| Compound | Symmetry | System | measured | Method | Remark | V/N [Å³/atom] |
|---|---|---|---|---|---|---|
| t-tellurium | - | P = 1 GPa | Te (P3121) at ambient pressure: volume 33.99 Å³/atom (diffraction) | SevenNet-l3i5+D3(BJ) (machine-learned potential) | doubtful: it relaxed to a cell whose proportions differ from the given one's by over 8% | 30.5 |
| strontium hafnium ruthenium oxide Sr2HfRuO6 | I4/m | uniaxial strain ∥ [100]: +2.4% | - | SevenNet-l3i5 (machine-learned potential) | - | 13.3 |
| ZrHfSiO6 | P2 | P = 2 GPa | - | DFT-PBEsol | - | 20.3 |
| lutetium scandium tantalum oxide LuScTa2O8 | P2 | - | - | DFT-PBE | - | 12.3 |
| barium strontium niobium oxide BaSrNb2O6 | Fm-3m | - | - | DFT-r2SCAN | - | 13.5 |
| barium calcium titanium oxide BaCaTi2O6 | R3m | - | - | rigid-ion Morse (force field) | doubtful | 12.2 |
| LiBGeO4 | I-4 | +1.2% isotropic strain within the (001) plane | unstrained LiBGeO4 (I-4): volume 9.99 Å³/atom (diffraction) | SevenNet-0 (machine-learned potential) | - | 10.5 |
| lithium chloride | P6_3/mmc | - | LiCl (Fm-3m): volume 17.00 Å³/atom (diffraction) | SCAN | - | 17.7 |
| ScTaFe3Pt3 intermetallic | P-4m2 | +2% isotropic strain within the (001) plane | - | DFT-PBE | - | 14.9 |
| strontium hafnium niobium oxide Sr2HfNbO6 | I4/m | -2.25% isotropic strain within the (100) plane | - | DFT-PBEsol | - | 12.8 |
| PbGeSi10 | Cm | - | - | DFT-PBE | - | 22.1 |
| lithium gold fluoride Li4AuF5 | R-3m | - | - | DFT-PBE | - | 9.6 |
| A15 Nb3Ge | Pm-3n | - | volume 17.25 Å³/atom (diffraction) | DFT-PBE | - | 17.2 |
| GeGa2S4 | R-3m | - | - | rev-vdW-DF2 | - | 19.2 |
| magnesium cadmium zinc oxide MgCdZn2O4 | Amm2 | uniaxial strain ∥ [100]: -1% | - | DFT-PBEsol | - | 13.5 |
| W3Ti2Al4 intermetallic | C222 | - | - | DFT-PBEsol | - | 15.5 |
| CaPtCdSn intermetallic | Amm2 | -3% isotropic strain within the (010) plane | - | MACE-MPA-0 (machine-learned potential) | - | 22.1 |
| cubic perovskite SrNbO3 | Pm-3m | - | SrNbO3 (Pnma): volume 13.07 Å³/atom (diffraction) | DFT-PBEsol | - | 12.9 |
| quartz-type germanium dioxide | - | - | volume 13.54 Å³/atom (298 K, diffraction) | DFT-r2SCAN | - | 13.6 |
| inverse perovskite Ti3AlN | - | uniaxial strain ∥ [110]: +1% | - | SevenNet-l3i5 (machine-learned potential) | - | 14.1 |
| niobium | Im-3m | - | volume 18.07 Å³/atom (diffraction) | RPBE | - | 18.3 |
| SnGe2Si3N8 | Pm | -2.4% isotropic strain within the (010) plane | - | DFT-PBE | - | 11.7 |
| topaz-type Al2GeO4F2 | - | - | volume 10.11 Å³/atom (302 K, diffraction) | CHGNet 0.3.0 (machine-learned potential) | - | 10.5 |
| L10 AuCu | P4/mmm | +0.5% isotropic strain within the (001) plane | unstrained AuCu (P4/mmm): volume 14.39 Å³/atom (diffraction) | EAM (force field) | - | 14.1 |
| Mg2AuAg intermetallic | Fm-3m | +3% isotropic strain within the (111) plane | - | DFT-PBE | - | 19.0 |
| gallium aluminum antimonide Ga3AlSb4 | P-4m2 | - | - | DFT-PBE | - | 30.0 |
| BaSnGe3O9 | P-6c2 | at 4 GPa | BaSnGe3O9 (P-6c2) at ambient pressure: volume 15.04 Å³/atom (diffraction) | DFT-PBEsol | - | 14.8 |
| TiNiSi2 | P4/mmm | - | - | DFT-PBEsol | - | 12.5 |
| Rb2PbClF6 | Fm-3m | - | - | DFT-r2SCAN | - | 21.7 |
| wurtzite indium nitride | P6_3mc | P = 3 GPa | InN (P63mc) at ambient pressure: volume 15.39 Å³/atom (diffraction) | DFT-PBEsol | - | 15.2 |
| HfO2 | P42/nmc | - | HfO2 (P21/c): volume 11.53 Å³/atom (diffraction) | DFT-PBE | - | 11.3 |
| CaZrO3 | Cm | - | CaZrO3 (Pm-3m): volume 12.99 Å³/atom (diffraction) | rigid-ion Morse (force field) | - | 13.4 |